Calculated properties

Crystal & Space group & expt. & Method & Result \\
\hline
Heusler MgNi$_2$In & - & - & r2SCAN & intrinsic resistivity at 300 K 6.5 μΩ cm \\
In$_2$SnTe & I-42d & - & r2SCAN & a 6.608 Å; c lattice constant 13.40 Å; density 5.404 g/cm3; average nearest-neighbor distance 2.837 Å \\
hcp osmium & - & bulk modulus 395 GPa (hexagonal, helium pressure medium, high-pressure X-ray diffraction) & PET-OMAD-S (machine-learned potential) & bulk modulus B$_0$ 384 GPa \\
LiMgN & F-43m & LiMgN (alloy, Fm-3m): band gap 3.2 eV (photoacoustic spectroscopy) & GLLB-SC & theoretical bandgap 4.66 eV \\